Simulation summary

| crystal | space group | case | method | remark | result | lab value |
|---|---|---|---|---|---|---|
| CaMoMnP2 | I-4m2 | - | PBEsol | - | electronic density of states near the Fermi level (within about 0.2 eV) 0.655 states/eV per atom; degree of spin polarisation around E_F -4.38 %; maximum site-projected spin moment 2.300 μB | - |
| D03 Cu3Al | - | biaxially strained by +1.5% in the (110) plane | SevenNet-0 (machine-learned potential) | - | energy relative to the unstrained structure 2.909 meV per atom; direction-averaged in-plane stress σ_ip (positive for tension) 2.466 GPa | - |
| Mg4Ce2PtCu | No. 38 | - | AM05 | - | calculated band gap 0.00 eV | - |
| Nb2Mo2CN3 | P3m1 | - | PBEsol | - | electronic density of states near the Fermi level (within about 0.2 eV) 0.400 states/eV per atom | - |
| C2H8ClNOGe | P-1 | at 3 GPa | LDA | - | electron effective mass m* 1.13 m_0 | - |
| CSi5 | No. 155 | (0001) biaxial strain, ε_∥ = +1%, ε_⊥ = 0 | PBEsol | doubtful: the gap is so narrow that the bands may be crossed or inverted | calculated direct gap E_g,dir 0.797 eV | - |
| Ga2PAs | Cm | +3% biaxial strain in the (010) plane, other dimensions held | r2SCAN | doubtful | ε_s 13.5 | - |
| Sr3Fe3Si2NbO14 | No. 150 | two-up, one-down spin sequence | PBEsol | - | average distance from each atom to its closest neighbor 1.847 Å | - |
| SnPt3S8 | No. 12 | - | GLLB-SC | - | m_h* (harmonic average over directions) 1.308 m_0 | - |
| URhSn5 | No. 123 | - | HSE06 | - | electronic density of states near the Fermi level (within about 0.2 eV) 0.520 states/eV per atom; degree of spin polarisation around E_F 19.91 %; maximum site-projected spin moment 2.313 μB | - |
| Ti2Ru6C | No. 225 | - | AM05 | doubtful: it includes the strain energy of another functional's geometry | formation enthalpy -0.28 eV/atom | - |
| Nb5Si3 | No. 140 | uniaxially strained by +3% along [100], zero transverse strain | r2SCAN | - | average distance from each atom to its closest neighbor 2.585 Å; shortest Si–neighbor distance in the first coordination shell 2.430 Å; d_max from Si to its first coordination shell 2.971 Å | - |
| C2N2S | No. 61 | biaxially strained by +3% in the (100) plane | r²SCAN+D3(BJ)-ATM | - | electron effective mass m* 1.75 m_0 | - |
| TaPd6Zn | No. 123 | P = 3 GPa | HSE06 | - | calculated band gap 0.00 eV | - |
| Mg6SnAl | No. 123 | biaxially strained by +1% in the (100) plane | HSE06 | - | electronic density of states near the Fermi level (within about 0.2 eV) 0.348 states/eV per atom | - |
| TiFe2Zn | No. 123 | fixed TiFe2Cd cell | SevenNet-0 (machine-learned potential) | doubtful: it relaxed to a cell whose proportions differ from the given one's by over 8% | second-order elastic constant C11 68.40 GPa; second-order elastic constant C12 22.31 GPa; second-order elastic constant C13 -3.76 GPa; second-order elastic constant C33 -53.03 GPa; second-order elastic constant C44 14.77 GPa | - |
| Cs2Ca2PAs | P4mm | - | LAK | - | electron effective mass m* 0.57 m_0 | - |
| Fe7Pt | Pmmm | - | HSE06 | - | magnetic moment 2.59 Bohr magnetons per atom | - |
| CmS2 | P21/m | -0.8% uniaxial strain along [001] | MS1 | - | maximum site-projected spin moment 6.749 μB | - |
| AlPb2TaO6 | No. 225 | - | PBEsol | - | formation enthalpy -2.28 eV/atom | - |
| Ta4SnC2Se | No. 187 | - | HSEsol | - | calculated band gap 0.00 eV | - |
| CaIrCoSi2 | No. 5 | - | MACE-MPA-0 (machine-learned potential) | - | K_0 116 GPa | - |
| FePt | No. 166 | - | rMS-RPBEl | - | magnetic moment 1.64 Bohr magnetons per atom | FePt (P4/mmm): net moment = 1.7 μB/atom |
| Co5PdNi2 | R3m | - | SevenNet-l3i5 (machine-learned potential) | - | K_0 175 GPa | - |